ZnBaAsF (P4/nmm, #129), (102) facet, ZnF termination above BaAs, from the bulk band edges by DFT-r2SCAN → CBM depth below vacuum 2.93 eV
bismuth selenite (P2₁/c, #14), neutral vacant bismuth site (Vac_Bi), site 4e at 0.15 0.14 0.34, Bi-rich by DFT-r2SCAN → E_f (unrelaxed) 9.37 eV, ΔM_tot 1 μ_B
brownmillerite-type In₂Sr₂O₅, vanadium substitutional on indium, site 4b at 0.25 0.56 0.03 by DFT-HSE06 (remark: further charges may be stable) → (+2/+1) defect level above the top of the valence band 1.23 eV, (+2/+1) defect level below the bottom of the conduction band 1.08 eV
K2CoCl4 (P21/c), (010) surface, ending in Cl over KCl, from the bulk band edges by r2SCAN+U+rVV10 → valence band maximum below the vacuum level 7.08 eV
HgS₀.₁₁₄Te₀.₈₈₆ (F4̄3m, #216), chemically disordered alloy by DFT-HSE06 → calculated electronic band gap Eg with SOC included 0.00 eV, calculated bandgap bowing coefficient b 0.53 eV
rock salt scandium nitride by DFT-r2SCAN → average volume per atom 11.4 A^3/atom [experiment: volume = 10.94 Å³/atom (diffraction)]
CuNb₁₃O₃₃ (copper niobium oxide) (C2/m, #12), antisite copper on the niobium sublattice (Cu_Nb), site 4i at 0.14 0 0.97 by r2SCAN with HSE06 band edges (remark: further charges may be stable; By its imaginary polar vibration the perfect crystal would distort at 0 K, and these numbers are for the undistorted form) → unpaired-electron count n_unp at a net charge of -2 0.00, unpaired-electron count n_unp at a net charge of -3 1, unpaired-electron count n_unp at a net charge of -4 0.00
baddeleyite-type hafnium oxide, lanthanum-indium pair (La_Hf–In_Hf) by DFT-HSE06 (remark: the host may rearrange around In_Hf–La_Hf(0)) → association energy (neutral defects, > 0 is attractive) 1.23 eV
AlTaO4 (C2/m), (010) surface, ending in AlTaO4 over AlTaO4 by DFT-r2SCAN → outward relaxation of surface Al atoms relative to the slab center -0.13 Å, outward relaxation of surface Ta atoms relative to the slab center -0.06 Å
C21H14BrClN2 (P-1), self-trapped electron by r2SCAN+rVV10 → self-trapping energy 0.32 eV, trap level below the conduction band edge 2.02 eV, lattice deformation energy 1.70 eV
Fe₁.₅Al₂.₅C₃ (R3̄m, #166), chemically disordered alloy by DFT-r2SCAN → average volume per atom 11.2 A^3/atom
Y₀.₇₅Gd₀.₂₅AlO₃ (Pnma, #62), chemically disordered alloy by DFT-r2SCAN → E_f -3.62 eV/atom